Simulation summary

Task: estimate the r²SCAN+U result for Sr2CrRhO6 (Cmc21).
Answer: volume per atom 12.3 Å³/atom

Q: What does DFT-r2SCAN give for FePt3H (Pm-3m)?
A: The volume per atom is 12.4 Å³/atom.

Q: What does DFT-r2SCAN give for EuNiGe (Pnma)?
A: The volume per atom is 21.0 Å³/atom.

Q: What does r²SCAN+rVV10 give for Cs3FeO3 (P6_3/m)?
A: The volume per atom is 26.2 Å³/atom.

Task: estimate the DFT-r2SCAN result for double perovskite Ba2MgWO6 (Fm-3m).
Answer: volume per atom 13.3 Å³/atom
In experiments on it, the volume is 13.35 Å³/atom (diffraction).

Q: What does DFT-PBEsol give for Ti6Sn2N (P-3m1)?
A: The volume per atom is 15.7 Å³/atom.

Task: estimate the DFT-r2SCAN result for Mg4Au2P3 (R-3m).
Answer: volume per atom 20.6 Å³/atom

Q: What does DFT-r2SCAN give for Li2Ba2BeSi5O14 (P2_1)?
A: The volume per atom is 12.3 Å³/atom.

Q: What does DFT-HSE06 give for rhombohedral double perovskite Sr2CrOsO6?
A: The volume per atom is 11.8 Å³/atom.

Q: What does DFT-PBE give for Cs13Au4Bi3 (R3)?
A: The volume per atom is 63.7 Å³/atom.

Q: What does r²SCAN+U give for Cs3NiF6 (C2/m)?
A: The volume per atom is 20.3 Å³/atom.

Q: What does r²SCAN+rVV10 give for CrTeBr (P3m1)?
A: The volume per atom is 26.6 Å³/atom.

Q: What does r²SCAN+U give for Zn3Fe3O8 (C2/m)?
A: The volume per atom is 10.7 Å³/atom.

Q: What does r²SCAN+U give for VMo3O6 (R-3)?
A: The volume per atom is 11.5 Å³/atom.

Q: What does HSEsol give for NbS4 (C2/m)?
A: The volume per atom is 27.1 Å³/atom.

Q: What does r²SCAN+U give for K3SrCo4O8 (P-4)?
A: The volume per atom is 14.5 Å³/atom.

Task: estimate the DFT-r2SCAN result for SrLu2MgO5 (Cmcm).
Answer: volume per atom 13.1 Å³/atom

Task: estimate the DFT-r2SCAN result for LiLa2MoO6 (P21/c).
Answer: volume per atom 12.5 Å³/atom
In experiments on it, the volume is 12.54 Å³/atom (295 K, diffraction).

Q: What does DFT-r2SCAN give for RhPdAs (P4/nmm)?
A: The volume per atom is 15.5 Å³/atom.

Task: estimate the DFT-r2SCAN result for NaYbO2 (R-3m).
Answer: volume per atom 13.2 Å³/atom

Task: estimate the r²SCAN+U result for PbFeO(BO3) (Pnma).
Answer: volume per atom 12.7 Å³/atom
As measured, PbFeO(BO3) (Pnma) has a volume of 12.39 Å³/atom (293 K, diffraction).

Task: estimate the DFT-r2SCAN result for O1-CoO2 (P-3m1) (no spin).
Answer: volume per atom 9.4 Å³/atom
Experimentally, CoO2 (Cm) has a volume of 10.12 Å³/atom (diffraction).

Q: What does r²SCAN+rVV10 give for RbNaPb2S3 (Cc)?
A: The volume per atom is 30.2 Å³/atom.

Q: What does DFT-PBE give for RbLi3Br4 (Pmn2_1)?
A: The volume per atom is 31.1 Å³/atom.

Q: What does DFT-PBE give for KMnF4 (R-3)?
A: The volume per atom is 16.4 Å³/atom.
Experimentally, KMnF4 (P21/c) has a volume of 14.15 Å³/atom (293 K, diffraction).

Q: What does r²SCAN+D4 give for ThTeI2 (C2/m)?
A: The volume per atom is 37.9 Å³/atom.

Q: What does DFT-PBE give for Tm2HfO4Br2 (Ccce)?
A: The volume per atom is 18.8 Å³/atom.

Task: estimate the DFT-r2SCAN result for Li2MgGe (P4/mmm).
Answer: volume per atom 16.6 Å³/atom

Q: What does PBE+U give for MnSnF4 (I4_1md)?
A: The volume per atom is 16.6 Å³/atom.

Task: estimate the r²SCAN+rVV10 result for KMnO2 (P21/m).
Answer: volume per atom 13.4 Å³/atom

Task: estimate the r²SCAN+rVV10 result for CoCrO4H2 (P-3m1).
Answer: volume per atom 7.9 Å³/atom

Q: What does DFT-r2SCAN give for LiNi2SbO6 (R3)?
A: The volume per atom is 9.9 Å³/atom.